According to PBEsol, monoclinic CuCdAlS3 (Cm) (remark: doubtful) has an ε(0) of 9.8. According to HSE06, cubic IrRhCuSi (F-43m) has a D(E) averaged from about 0.2 eV below to about 0.2 eV above EF of 0.231 states/eV per atom, an avg. Fermi velocity vF of 9.235 10⁵ m/s, a polycrystalline shear modulus in the Voigt-Reuss-Hill approximation of 98.13 GPa, a Young's modulus (Voigt–Reuss–Hill average) of 262.5 GPa, an elastic stiffness coefficient c11 of 400.3 GPa and an elastic stiffness coefficient c12 of 204.2 GPa. Measurements on LuTaO4 (P2/c) find a static permittivity of 16.2 (M'-type fergusonite, P2/a, ceramic, 300 K, infrared reflectivity fit). According to r2SCAN+D3(BJ), M'-LuTaO4 (P2/c) has an ε(0) of 16.9. According to PBEsol, hexagonal SnFe3Ge2 (P6/mmm) ([11-20] axis strained uniaxially by -1.5%) has a net magnetic moment μ of 0.56 μB/atom. According to r2SCAN, orthorhombic Au3Ag (Pmm2) (under 1.5 GPa pressure) has a D(E) averaged from about 0.2 eV below to about 0.2 eV above EF of 0.309 states/eV per atom and an avg. Fermi velocity vF of 11.07 10⁵ m/s. At the PBEsol level, hexagonal LaNiZn4 (P-6m2) shows a D(E) averaged from about 0.2 eV below to about 0.2 eV above EF of 0.567 states/eV per atom, a polarization-averaged intraband plasma energy of 4.446 eV, a basal-plane Drude plasma energy ħω_p of 4.179 eV, an intraband plasma energy for polarisation parallel to the c axis of 4.937 eV, a ρ0λ averaged over transport directions of 12.95 10⁻¹⁶ Ω m² and a resistivity–mean free path product in the basal plane of 14.14 10⁻¹⁶ Ω m². At the LDA level, cubic NiSn2 (Fm-3m) shows an incompressibility of 103 GPa. According to r2SCAN, CdHg4SeTe4 (R3m) has a lowest zone-centre optic mode frequency (negative when imaginary) of 15.95 cm⁻¹. According to Hartree-Fock, rhombohedral NaRhTe2 (R3m) has a computed minimum vertical band gap of 6.625 eV. According to PBEsol, LiAg3TiSe2S2 (Cmm2) has an ε(0) of 13.2. At the HSE06 level, rhombohedral ordered TiPtGe0.5Si0.5 (R3m) shows a computed energy gap of 1.66 eV. According to HSE06, cubic TaMoW2 (Fm-3m) (cell parameters taken from TaNbW2) has a D(E) averaged from about 0.2 eV below to about 0.2 eV above EF of 0.305 states/eV per atom and an avg. Fermi velocity vF of 9.043 10⁵ m/s. According to PBEsol, AgAsF4 (P4/mmm) has a lowest zone-centre optic mode frequency (negative when imaginary) of -238.0 cm⁻¹, an orientationally averaged electronic relative permittivity εr,∞ of 3.984 and a direction-averaged n(0) of 1.996. According to HSE06, monoclinic ScNbS4 (P2/c) has a computed energy gap of 1.01 eV. At the HSE06 level, tetragonal Ag3TiAl4 (P4/mmm) shows a formation energy per atom of -0.13 eV per atom. At the PBEsol level, trigonal Ca2MgSe3 (P-3m1) shows a θD^el of 340.4 K.